Calculated properties

HfIn₂Ti₃ (P4/mmm) / PET-MAD-S 1.6 (machine-learned potential) / atomic volume 20 Å3/atom
AsGa₃N₂ (Cmc2₁) / HSE / atomic volume 14 Å3/atom
HfPtZn₂ (Fm3̄m) / r²SCAN / atomic volume 15 Å3/atom
C₂Ge₂Mo₃Ti (P3m1) / HSE03 / atomic volume 13 Å3/atom
SC16 AsGa (Pa3̄), +2.25% biaxial strain in the (111) plane / PBEsol+D3(BJ) / atomic volume 21 Å3/atom [measured: unstrained AsGa (F-43m): volume 22.59 Å³/atom (diffraction)]
YHfN2 (R-3m) / HSE / atomic volume 13 Å3/atom
GeTe₂ (P6₃mc) / LDA / atomic volume 26 Å3/atom
Ni3Sn (I4/mmm) / GGA-PBEsol / atomic volume 12 Å3/atom [measured: Ni3Sn (Fm-3m): volume 13.37 Å³/atom (diffraction)]
CNNbW (Pmma) / r²SCAN / atomic volume 10 Å3/atom
CGaTaTi (P3̄m1), -1.5% biaxial strain in the (0001) plane / MACE-MPA-0 (machine-learned potential) / atomic volume 14 Å3/atom
NiAs-type IrSn / optB86b-vdW / atomic volume 20 Å3/atom [measured: volume 19.05 Å³/atom (diffraction)]
AlBa₂O₅Sc (Imma) / r²SCAN / atomic volume 15 Å3/atom
CaHSbZn (R3̄m) / PET-MAD-S 1.6 (machine-learned potential) / atomic volume 21 Å3/atom
Pd₂Ta (Immm) / rVV10 / atomic volume 16 Å3/atom [measured: volume 15.36 Å³/atom (diffraction)]
In₂NPSc₄Y₂ (I4/mmm) / HSE / atomic volume 22 Å3/atom
KLiMg2As2 (P4mm) / PET-OMAD-S (machine-learned potential) / atomic volume 25 Å3/atom
As₂Ga₄PSb (R3m) / GGA-PBEsol / atomic volume 23 Å3/atom
Ti3W5 (Im-3m) / PET-MAD-S 1.6 (machine-learned potential) / atomic volume 16 Å3/atom
R-Nb₂O₅, -1% uniaxial strain along [010] / MACE-MPA-0+D3(BJ) (machine-learned potential) / atomic volume 14 Å3/atom [measured: unstrained Nb2O5 (C2/m): volume 14.64 Å³/atom (diffraction)]
GeInTe₂ (R3̄m), +0.5% uniaxial strain along [1-100] / LDA / atomic volume 27 Å3/atom
K2Rb2SeTe (R3m) / mBEEF / atomic volume 45 Å3/atom
rutile GeO2 (P42/mnm), +0.8% uniaxial strain along [001] / SevenNet-l3i5 (machine-learned potential) / atomic volume 10 Å3/atom [measured: unstrained GeO2 (P42/mnm): volume 9.20 Å³/atom (diffraction)]
F₆HfRb₂ (Fm3̄m) / r²SCAN / atomic volume 19 Å3/atom [measured: F6HfRb2 (P-3m1): volume 17.43 Å³/atom (diffraction)]
Au₂PdZn₂ (R3̄m), -0.5% biaxial strain in the (0001) plane / GGA-PBEsol / atomic volume 15 Å3/atom
BaCa₂O₂SrTe₂ (P3m1) / GGA-PBEsol / atomic volume 28 Å3/atom
Ca₂GeSe₄Sn (P2/m), -0.75% biaxial strain in the (001) plane / HSE / atomic volume 26 Å3/atom
LiTiPtIn (F-43m) / r²SCAN / atomic volume 16 Å3/atom
Ba₂O₆Os (P3̄m1) / HSE / atomic volume 14 Å3/atom
Ge₄Pb₃Si (R3m) / PET-OMAD-S (machine-learned potential) / atomic volume 27 Å3/atom
Ga₂MgPt₂Zn₂ (R3̄m) / PET-MAD-S 1.6 (machine-learned potential) / atomic volume 16 Å3/atom
Ba₄S₅Se (Cm) / OFR2 / atomic volume 29 Å3/atom
O₇Si₂SrZr (C2) / r²SCAN / atomic volume 13 Å3/atom [measured: O7Si2SrZr (P21/c): volume 13.28 Å³/atom (295 K, diffraction)]